We ran DFT (PBEsol) on hexagonal TaGeC2 (P6_3mc, No. 186) (in the unit cell of TaSiC2) and found that its mean density of states in a window of roughly ±0.2 eV centred on EF is 0.300 states/eV per atom.
When quartz-type gallium orthoarsenate is calculated with DFT (PBE), the formation energy from the elements is -1.5 eV atom⁻¹. In the lab, it shows a formation enthalpy of -240.6 kcal/mol (298 K).
When monoclinic ordered Ga0.5Al1.5O3 (Cm, No. 8) (-1% [100] uniaxial strain) is calculated with DFT (PBE), the hole effective mass (harmonic mean over directions) is 3.550 mₑ, the ΔE vs. the undeformed cell is 0.604 meV atom⁻¹ and the uniaxial stress (tension positive) is -1.728 GPa.
We ran DFT-LDA on hexagonal BaVSe3 (P6_3/mmc, No. 194) (spin polarization neglected) and found that its a is 6.860 Å, its lattice parameter c is 5.605 Å, its theoretical density is 6.182 g cm⁻³ and its average nearest-neighbour interatomic distance is 2.657 Å. In experiments on BaVSe3 (P63/mmc), a = 6.999, c = 5.862 Å (diffraction).
When trigonal ordered K0.5Na0.5Br (P-3m1, No. 164) is calculated with rSCAN, the average electron effective mass is 0.36 mₑ.
We ran r2SCAN meta-GGA on rhombohedral Sr3Tc2O8 (R-3m, No. 166) and found that its mean density of states in a window of roughly ±0.4 eV centred on EF is 0.760 states/eV per atom.
We ran revTPSS on rhombohedral Cs2CdSe2O6 (R-3m, No. 166) (remark: doubtful) and found that its hole effective mass (harmonic mean over directions) is 6.246 mₑ.
When monoclinic LaNbS4 (Cm, No. 8) (0.5 GPa) is calculated with PBE+D3(BJ), the atomic volume is 22 Å³/atom.
We ran SCAN on monoclinic In2Al2NAs3 (Pm, No. 6) (+2.4% [100] uniaxial strain) and found that its mean density of states in a window of roughly ±0.2 eV centred on EF is 0.072 states/eV per atom.
When Cu3Ni (I4/mmm) (+2% uniaxial strain along [100]) is calculated with DFT-LDA (remark: doubtful: the average over energy may be far from the value at the Fermi level itself, and can even change the other way), the mean density of states in a window of roughly ±0.2 eV centred on EF is 0.446 states/eV per atom.
When monoclinic Ga5AlAs6 (Cm, No. 8) ((001) biaxial strain, ε∥ = +1.5%, ε⊥ = 0) is calculated with HSE06@PBE (remark: doubtful: a single step from semilocal orbitals may not be sound here), the calculated lowest direct bandgap is 0.702 eV.
When trigonal MnTiAsBi (P3m1, No. 156) is calculated with MACE-MPA-0 (machine-learned potential), the shear modulus (VRH average) is 41.89 GPa, the aggregate Young's modulus Y (VRH) is 104.3 GPa, the C11 is 113.8 GPa, the C12 is 39.83 GPa, the C13 is 53.88 GPa and the C33 is 91.15 GPa.
When hexagonal MgAu2Al (P6_3/mmc, No. 194) (-1% [0001] uniaxial strain) is calculated with MACE-MPA-0 (machine-learned potential), the ΔE vs. the undeformed cell is 0.546 meV atom⁻¹ and the uniaxial stress (tension positive) is -0.981 GPa.
We ran DFT (PBEsol) on tetragonal MoTaW2 (P4/mmm, No. 123) and found that its theoretical density is 16.70 g cm⁻³, its average nearest-neighbour interatomic distance is 2.751 Å, its a is 4.490 Å, its lattice parameter c is 3.178 Å and its average Mo-site bond length (8 nearest neighbors) is 2.751 Å.
When monoclinic Hf2CN (C2, No. 5) (+2.25% (001) biaxial strain) is calculated with SCAN, the atomic volume is 12 Å³/atom.
We ran HSE06@PBE on orthorhombic K2TaNbO6 (Pmm2, No. 25) and found that its calculated lowest direct bandgap is 3.974 eV.
We ran rev-vdW-DF2 on a freestanding sheet of niobium(IV) oxide (NbO2) (-0.8% uniaxial strain along the shortest lattice vector) and found that its calculated bandgap energy is 0.0 eV.
When InPN2 (P3m1) is calculated with DFT (PBEsol), the theoretical density is 5.011 g cm⁻³, the average nearest-neighbour interatomic distance is 1.802 Å, the a is 2.972 Å, the lattice parameter c is 7.530 Å and the mean first-shell distance at the P site is 1.544 Å.
When monoclinic ordered Hf0.5Zr0.5F4 (P2, No. 3) is calculated with PBE+D3(BJ) (remark: doubtful), the average electron effective mass is 5.03 mₑ.
When rhombohedral InBAsSb (R3m, No. 160) is calculated with PET-MAD-S 1.6 (machine-learned potential), the atomic volume is 23 Å³/atom.
When orthorhombic TiTaNbN3 (Pmm2, No. 25) is calculated with DFT-LDA, the mean density of states in a window of roughly ±0.4 eV centred on EF is 0.431 states/eV per atom.
When monoclinic Zn6STe5 (Cm, No. 8) (+1% (010) biaxial strain) is calculated with DFT (PBE), the a is 16.02 Å, the lattice constant b is 4.245 Å, the lattice parameter c is 10.28 Å, the theoretical density is 5.251 g cm⁻³, the average nearest-neighbour interatomic distance is 2.575 Å and the shortest Te–X distance (X in the first shell) is 2.630 Å.
We ran r2SCAN meta-GGA on a freestanding sheet of gold monoiodide (AuI) and found that its ionisation energy is 5.1 eV.
We ran DFT (PBEsol) on rhombohedral CoNi4Si10 (R-3m, No. 166) (-2.25% axial strain along [0001] at fixed cross-section) and found that its calculated bandgap energy is 0.0 eV.
When rock-salt ZrN (Fm-3m) is calculated with DFT (PBEsol), the formation energy from the elements is -2.0 eV atom⁻¹. Experiment gives it a formation enthalpy of -87 kcal/mol, or -1.89 eV/atom (298 K).
We ran DFT-LDA on hexagonal YAlS3 (P6_3/mmc, No. 194) (2.5 GPa) and found that its atomic volume is 20 Å³/atom.
When La2ScInO6 (P4/mmm) is calculated with MACE-MPA-0 (machine-learned potential), the shear modulus (VRH average) is 74.88 GPa, the aggregate Young's modulus Y (VRH) is 193.6 GPa, the C11 is 259.7 GPa, the C12 is 135.0 GPa, the C13 is 79.54 GPa and the C33 is 296.1 GPa.
When monoclinic InGa4AlP6 (Cm, No. 8) is calculated with DFT (PBEsol), the calculated lowest direct bandgap is 1.238 eV.
When tetragonal CsPbFBr2 (P4/mmm, No. 123) is calculated with DFT-LDA, the atomic volume is 32 Å³/atom.
We ran DFT (PBEsol) on orthorhombic CoCuAl2 (Cmme, No. 67) and found that its atomic volume is 12 Å³/atom.
We ran DFT-LDA on NbC (R3m) and found that its mean density of states in a window of roughly ±0.2 eV centred on EF is 0.448 states/eV per atom and its average Fermi velocity is 3.034 10⁵ m/s.
We ran DFT (PBE) on a freestanding sheet of ordered Sn0.25Ge0.75Se (biaxially strained in plane by -1.6%) and found that its average electron effective mass is 0.18 mₑ.